Relaxed structures from a DFT study of 2H-WS2 (P63/mmc) with Se on 2.08% of the S sites (7.7×10²⁰ cm⁻³); bulk layered crystal, periodic array of neutral dopants, at the undoped r2SCAN+rVV10 lattice

They can include metastable forms, forms that only their symmetry keeps from distorting, and reference structures, such as a clean host or a free molecule. Many lattices were held, and may come from another functional.

A doped cell (47 S, 1 Se and 24 W atoms), relaxed in r2SCAN+rVV10 on the undoped crystal's lattice:
72
Lattice="0 -10.9829 0 -9.5115 -5.4914 0 0 0 -12.4942" pbc="T T T"
S -6.341 -12.818 -10.941
S -7.927 -10.072 -10.942
S -4.756 -10.072 -10.941
S -1.586 -10.071 -10.941
S -6.341 -7.325 -10.942
S -3.172 -7.326 -10.941
S -0.001 -7.326 -10.942
S -7.927 -4.579 -10.941
S -4.757 -4.58 -10.941
S -1.586 -4.58 -10.942
S -3.172 -1.834 -10.942
S -0.001 -1.835 -10.942
W -7.926 -11.903 -9.376
W -4.756 -11.902 -9.375
W -6.34 -9.156 -9.376
W -3.171 -9.156 -9.375
W -0.001 -9.156 -9.375
W -7.926 -6.41 -9.377
W -4.756 -6.41 -9.375
W -1.586 -6.412 -9.376
W -6.341 -3.665 -9.375
W -3.172 -3.664 -9.376
W 0 -3.665 -9.375
W -1.587 -0.918 -9.377
S -6.342 -12.817 -7.809
S -7.924 -10.073 -7.813
S -4.756 -10.071 -7.809
S -1.586 -10.072 -7.809
S -6.342 -7.326 -7.809
S -3.171 -7.326 -7.808
S 0 -7.326 -7.809
S -7.927 -4.58 -7.809
S -4.756 -4.58 -7.809
S -1.589 -4.582 -7.812
S -3.171 -1.834 -7.809
S 0 -1.831 -7.813
Se -9.507 -9.151 -4.844
S -9.507 -14.642 -4.677
S -7.914 -11.91 -4.68
S -4.751 -11.896 -4.676
S -1.588 -11.883 -4.679
S -6.321 -9.151 -4.679
S -3.166 -9.151 -4.675
S -7.914 -6.392 -4.679
S -4.751 -6.405 -4.676
S -1.588 -6.418 -4.679
S -6.336 -3.659 -4.675
S -3.181 -3.659 -4.679
W -7.92 -15.554 -3.109
W -9.507 -12.812 -3.113
W -6.334 -12.814 -3.108
W -7.906 -10.075 -3.122
W -4.747 -10.067 -3.108
W -1.581 -10.062 -3.109
W -9.507 -7.302 -3.121
W -6.336 -7.32 -3.112
W -3.168 -7.323 -3.109
W -4.755 -4.575 -3.109
W -1.597 -4.584 -3.121
W -3.166 -1.828 -3.112
S -9.507 -9.151 -1.581
S -9.506 -14.639 -1.543
S -7.921 -11.896 -1.547
S -4.748 -11.898 -1.543
S -6.337 -9.151 -1.547
S -3.165 -9.151 -1.541
S -7.922 -6.405 -1.547
S -4.754 -6.406 -1.543
S -1.581 -6.405 -1.547
S -6.336 -3.659 -1.541
S -3.166 -3.659 -1.546
S -1.58 -0.913 -1.546
